Simulation summary

monoclinic Mo2W2Se7Te (Cm, monoclinic), +1.5% biaxial strain in (100), no Poisson relaxation | HSE06@PBE | calculated minimum direct band gap 1.482 eV
hexagonal Ni2Y3LaSi6 (P6/mmm, hexagonal) | DFT (PBE) | total magnetic moment per atom 0.00 Bohr magnetons per atom
rhombohedral ZnHgSSe (R3m, rhombohedral) | DFT (PBEsol) | unit-cell parameter a 4.047 Å | c-axis length 80.41 Å | density 6.587 g/cm^3 | average nearest-neighbor distance 2.432 Å | distance from zinc to the closest atom in its first coordination shell 2.306 Å | maximum first-shell Zn–neighbour separation r_max 2.463 Å
monoclinic Co5SbO12 (C2/m, monoclinic), shear strain of +2.25% between the [010] and [001] directions | PBE+D3(BJ) | average nearest-neighbor distance 1.895 Å | distance from antimony to the closest atom in its first coordination shell 2.013 Å | maximum first-shell Sb–neighbour separation r_max 2.015 Å
trigonal VNbTaN3 (P3m1, trigonal) | SevenNet-l3i5 (machine-learned potential) | average volume per atom 10.1 Å^3/atom
M-TaYO4 (C2/c, monoclinic) | DFT (PBE) (remark: doubtful: it includes the strain energy of another functional's geometry) | ΔHf -3.33 eV per atom [measured: formation enthalpy = -2067 kJ/mol (powder, 298 K, oxide melt solution calorimetry)]
cubic Mo (Im-3m, cubic), biaxial ε∥ = +2.4%, (001) plane | DFT (PBEsol) | calculated band gap Eg 0.00 eV [measured: unstrained Mo (Im-3m): band gap = 0 eV (a metal, no gap)]
hexagonal AlCdTi4C2 (P-6m2, hexagonal) | DFT (PBEsol) | near-Fermi-level density of states (DOS, window half-width ≈ 0.2 eV) 0.526 states/eV per atom
trigonal Ga6PAs5 (P3m1, trigonal) | DFT (r2SCAN) | hole effective mass (harmonic mean over directions) 0.141 m_e
HfTi3O8 (C2/m), +1.6% uniaxial strain along [001], other dimensions held | GFN1-xTB (tight binding) | hole effective mass (harmonic mean over directions) 0.827 m_e | strain energy per atom 1.445 meV/atom | uniaxial stress σ (positive in tension) 2.985 GPa
monoclinic HfO2 (P21/c, monoclinic) | hybrid DFT (HSE06) | calculated band gap Eg 5.64 eV [measured: band gap = 5.7 eV (monoclinic)]
cubic TiO2 (Fd-3m, cubic) | DFT (PBE) | density 1.794 g/cm^3 | average nearest-neighbor distance 1.817 Å | unit-cell parameter a 8.393 Å | avg. NN distance at the Ti site (4 neighbors) 1.817 Å [measured: TiO2 (rutile, P42/mnm): density = 4.2 g/cm³]